PBEsol run on rubidium uranium fluoride (Rb2UF6) (P-62m) finished: volume per atom = 16.5 A^3/atom [expt.: Rb2UF6 (Cmcm): volume 17.70 Å³/atom (diffraction)]
r2SCAN run on Mg5Hf3 (I4/mmm) finished: volume per atom = 21.6 A^3/atom
r2SCAN run on TaFe3 intermetallic (Pm-3m) finished: magnetic moment per atom = 1.21 Bohr magnetons per atom
r2SCAN+D3(BJ) run on Nb1 S4 Se4 W3 (Imm2), +3% [001] uniaxial strain finished: distance from niobium to the furthest atom in its first coordination sphere = 2.565 angstrom, mean transverse strain ε_trans = -0.515 %
r2SCAN+D3(BJ) run on C6H17AsN2O5 (P-1) (remark: doubtful: the cell isn't fully relaxed) finished: volume per atom = 8.1 A^3/atom [expt.: volume 8.40 Å³/atom (120 K, diffraction)]
r2SCAN run on Ni2AgSn6 intermetallic (C2/m) finished: d_min(Ni–first shell) = 2.613 angstrom, distance from nickel to the furthest atom in its first coordination sphere = 2.833 angstrom
PBEsol run on aluminum telluride (Al3Te2) (R-3m) finished: electronic DOS in a window of about ±0.2 eV centered on the Fermi energy = 0.309 states/eV per atom, arithmetic mean of the Voigt and Reuss shear moduli = 26.36 GPa, VRH-averaged elastic modulus E = 68.22 GPa, C11 = 84.06 GPa, C12 = 26.78 GPa, C13 = 47.19 GPa
HSE06 run on yttrium cobalt phosphide (Y2Co5P2) (P4/mmm), under biaxial strain of -3% in the (001) plane finished: electronic DOS in a window of about ±0.2 eV centered on the Fermi energy = 0.315 states/eV per atom
HSE06 run on CaSiN2 (P4/nmm) finished: photon energy at which the absorption coefficient reaches 10 μm⁻¹ = 4.562 eV, reflectance at 589 nm = 14.18 %, 589 nm refractive index = 2.207, optical extinction coefficient at a wavelength of 589 nm = 0.043, 193 nm refractive index = 2.585, optical extinction coefficient at a wavelength of 193 nm = 0.617
vdW-DF-C09 run on Na2Li2CaBi2 (R-3m) finished: bulk modulus B = 26 GPa
PET-OMAD-S (machine-learned potential) run on β-MoNi4, under biaxial strain of -1% in the (110) plane finished: E(ε) − E(0) = 2.434 meV atom⁻¹, mean in-plane normal stress in the tension-positive convention = -3.495 GPa
SevenNet-l3i5 (machine-learned potential) run on CdGeO3 (R-3c) finished: enthalpy of formation = -1.32 eV/atom
HSE06 run on Rh4CuNiAl6 intermetallic (C2/m) finished: enthalpy of formation = -1.03 eV/atom
SOGGA11 run on W2CoNi2Si4 (P3m1) finished: enthalpy of formation = -0.01 eV/atom
r2SCAN run on strontium manganese zinc arsenide (SrMnZnAs) (P4/nmm), same cell size and shape as SrMnZnP finished: magnetic moment per atom = 0.52 Bohr magnetons per atom
LDA run on NaRhSe2 (R-3m) finished: average electron effective mass = 0.24 m₀
r2SCAN run on alpha-NaHg finished: electronic DOS in a window of about ±0.4 eV centered on the Fermi energy = 0.366 states/eV per atom
r2SCAN+D3(BJ) run on C8H4Cl2N2 (C2/c), at 4 GPa finished: calculated band gap E_g = 2.26 eV
HSE06 run on Sr4Ga6O12S (I-43m), +2.25% biaxial strain in the (001) plane, other dimensions held finished: calculated lowest direct band-gap energy E_dir = 3.518 eV
SG4 run on cobalt tantalum silicide (Co2TaSi2) (I4/mmm), biaxially strained by +2.4% in the (100) plane, cell otherwise fixed finished: electronic DOS in a window of about ±0.2 eV centered on the Fermi energy = 0.504 states/eV per atom, E(ε) − E(0) = 22.22 meV atom⁻¹, mean in-plane normal stress in the tension-positive convention = 11.47 GPa
PBEsol run on Cr1 Cs2 F2 I4 (I4/mmm) finished: volume per atom = 36.8 A^3/atom
HSE06 run on zinc titanium oxide (ZnTiO3) (I4/mcm) finished: calculated lowest direct band-gap energy E_dir = 3.141 eV [expt.: ZnTiO3 (R-3): band gap 3.1 eV]
PBEsol run on La2 O2 Sb2 Ti1 Zn1 (P-4m2) finished: bulk modulus B = 75 GPa
HSE06 run on TiMnSe4 (P2/m) finished: calculated band gap E_g = 0.00 eV